Compound	Symmetry	Functional	Remark	Result	lab value
Cd2TeI3	P21/c	DFT-HSE06	-	calculated least direct gap 2.78 eV	-
lithium niobite (LiNbO$_{2}$)	-	DFT-HSE06	-	calculated least direct gap 2.41 eV; calculated band gap with spin-orbit coupling 2.35 eV	-
Sr$_{2}$CuO$_{2}$Cl	R-3m	DFT-HSE06	-	calculated least direct gap 4.28 eV; calculated band gap with spin-orbit coupling 4.18 eV	-
LiIn(IO3)4	P-1	DFT-HSE06	-	calculated least direct gap 4.72 eV; calculated band gap with spin-orbit coupling 4.65 eV	band gap 4.27 eV (optical diffuse reflectance)
InNbO$_{3}$	C2/m	DFT-HSE06	-	calculated least direct gap 2.47 eV; calculated band gap with spin-orbit coupling 2.36 eV	-
lanthanum formate (La(HCO$_{2}$)$_{3}$)	R3m	DFT-HSE06	-	calculated least direct gap 6.17 eV	-
MgAsSe$_{3}$	C2/m	DFT-HSE06	-	calculated least direct gap 2.30 eV	-
NaTbO2	R-3m	DFT-HSE06	4f levels left out	calculated least direct gap 5.82 eV	-
Ga$_{4}$SnO$_{8}$	C2/m	DFT-HSE06	-	calculated least direct gap 4.09 eV	-
potassium phosphide (K$_{3}$P)	P6$_{3}$/mmc	HSE06+D3	-	calculated least direct gap 1.10 eV; density 1.91 g/cm³; energy above competing phases -47 meV/atom	-
ordered Hg$_{0.5}$Cd$_{0.5}$Te$_{0.5}$Se$_{0.5}$	R3m	DFT-HSE06	-	calculated least direct gap 0.40 eV	-
ordered CdGeAs$_{1.5}$P$_{0.5}$	C2	DFT-HSE06	-	calculated least direct gap 0.74 eV	-